When ordered SnS₀.₅Se₁.₅ (No. 11) is calculated with PET-OMat-S+D3(BJ) (machine-learned potential), the volume is 25 Å^3/atom.

We ran DFT (PBE) on Ga substituting for Ti in BaTiO3 (Amm2) (25% Ga) and found that its cell length a is 4.017 Å, its length of lattice vector b is 5.743 Å, its cell length c is 5.750 Å, its avg. dopant–NN distance (4 neighbors) is 2.054 Å and its atomic volume change ΔΩ/Ω0 is -1.572 %.

We ran DFT (PBEsol) on a (100)-oriented surface of CeAuSb₂ (No. 129) (8.8 Å thick film) (remark: doubtful) and found that its near-Fermi-level density of states (DOS, window half-width ≈ 0.2 eV) is 1.518 states/eV per atom and its spin polarization near EF is 51.12 %.

When neutral boron at an interstitial site (Bᵢ) in CsCl-type NiAl (32 atoms per supercell) is calculated with r2SCAN meta-GGA, the near-Fermi-level density of states (DOS, window half-width ≈ 0.4 eV) is 0.389 states/eV per atom.

When ThPTe (No. 129) is calculated with r2SCAN meta-GGA, the volume is 27 Å^3/atom.

We ran DFT (PBE) on a manganese substitutional on titanium (Mn_Ti) (site 2 of 2) in Ti₃TaSi₈ (No. 21) (1 of 6 replaced) and found that its near-Fermi-level density of states (DOS, window half-width ≈ 0.4 eV) is 0.368 states/eV per atom, its spin polarization near EF is 2.90 %, its net μ_spin per cell is 1.103 μ_B and its maximum local spin moment is 1.004 μ_B.

We ran DFT (PBEsol) on the (100) surface of α-ZrSi (Pnma) (6.9 Å film) and found that its near-Fermi-level density of states (DOS, window half-width ≈ 0.2 eV) is 0.555 states/eV per atom.

We ran DFT (PBE) on a (010)-oriented surface of Nb₂WCN₂ (No. 38) (7.3 Å thick film) and found that its near-Fermi-level density of states (DOS, window half-width ≈ 0.2 eV) is 0.478 states/eV per atom.

When I substituting for S (site 3 of 6) in ZrMoS3Te (P3m1) (16.7% I) is calculated with DFT-LDA (remark: doubtful), the near-Fermi-level density of states (DOS, window half-width ≈ 0.4 eV) is 0.408 states/eV per atom.

When a cadmium substitutional on aluminum (Cd_Al) in ordered Sc₀.₅In₀.₂₅Al₀.₂₅N (No. 25) (1 of 4 replaced) is calculated with DFT-LDA (remark: doubtful: it includes the strain energy of another functional's geometry), the energy of substitution is 4.2 eV.

We ran WC on TiSnS₄ (No. 10) and found that its near-Fermi-level density of states (DOS, window half-width ≈ 0.2 eV) is 0.176 states/eV per atom.

We ran DFT (PBEsol) on a (100)-oriented surface of YCrO₃ (No. 62) (8.3 Å thick film) (remark: not the ground state) and found that its VBM depth below vacuum is 3.9 eV.

When the (0001) surface of hcp Pb (P63/mmc) (14.6 Å film) is calculated with PW91, the near-Fermi-level density of states (DOS, window half-width ≈ 0.2 eV) is 0.661 states/eV per atom.

We ran PET-OMat-S (machine-learned potential) on a silver substitutional on cadmium (Ag_Cd) (next to 4 Se) in ordered CdSe₀.₈Te₀.₂ (No. 8) (1 of 15 replaced) and found that its energy of substitution is 1.3 eV.

When In₃BN₄ (No. 215) is calculated with r2SCAN+D3(BJ) (remark: doubtful: so small a gap may close between the k-points), the theoretical Eg is 0.0 eV.

We ran PW91 on the (11-20) surface of LiFeN (P63mc) (7.3 Å film) (remark: doubtful) and found that its E_vac − EF is 3.2 eV.

We ran SevenNet-l3i5+D3(BJ) (machine-learned potential) on HfSiO₄ (No. 141) and found that its volume is 11 Å^3/atom. As measured, it has a volume of 10.73 Å³/atom (diffraction).

When a sulfur substitutional on phosphorus (S_P) (next to 3 Mo, 1 Ta and 2 W) in TaWMo₂P₄ (No. 38) (S doping level: 8.33%) is calculated with r2SCAN meta-GGA, the cell length a is 3.252 Å, the length of lattice vector b is 6.432 Å, the cell length c is 11.30 Å, the avg. dopant–NN distance (6 neighbors) is 2.470 Å and the atomic volume change ΔΩ/Ω0 is -0.039 %.

We ran r2SCAN meta-GGA on a substitutional platinum dopant (Pt_Fe) in ferrite (Fe) (1 of 32 replaced) and found that its near-Fermi-level density of states (DOS, window half-width ≈ 0.4 eV) is 0.643 states/eV per atom, its spin polarization near EF is -56.17 %, its net μ_spin per cell is 82.56 μ_B and its maximum local spin moment is 2.826 μ_B.

We ran DFT-LDA on a (010)-oriented surface of FeB-type TiSi (9.1 Å thick film) and found that its E_vac − EF is 4.2 eV.

When a (010)-oriented surface of orthorhombic Ni₂Ge (3.8 Å thick film) is calculated with DFT (PBE), the E_vac − EF is 4.7 eV.

When a (110)-oriented surface of RhNiAl₂ (No. 123) (4.1 Å thick film) is calculated with MACE-MPA-0 (machine-learned potential), the E_surf is 1.7 J/m².

We ran DFT (PBE) on a (001)-oriented surface of ZrTi₂N₃ (No. 71) (9.3 Å thick film) and found that its E_vac − EF is 3.4 eV.

When a (11-20)-oriented surface of R8 Sn (12.7 Å layer with hydrogen surface passivation) is calculated with r2SCAN meta-GGA, the VBM depth below vacuum is 4.5 eV.